gallium orthophosphate in Pnma, No. 62
functional: DFT-PBEsol
theoretical smallest direct gap: 3.833 eV
observed: GaPO4 (P3121): band gap = 7.1 eV

Ba2LaNbO6 in P4/mmm, at 7.5 GPa
functional: DFT-PBEsol
volume: 15.4 Å³/atom
observed: Ba2LaNbO6 (C2/m) at ambient pressure: volume = 15.61 Å³/atom (300 K, diffraction)

CsNaCl₂ in Cmcm, No. 63
functional: DFT-PBEsol
mean electron effective mass: 0.40 m_e

Pb₂HfTiO₆ in R3m, No. 160
functional: MACE-MPA-0 (machine-learned potential)
volume: 13.7 Å³/atom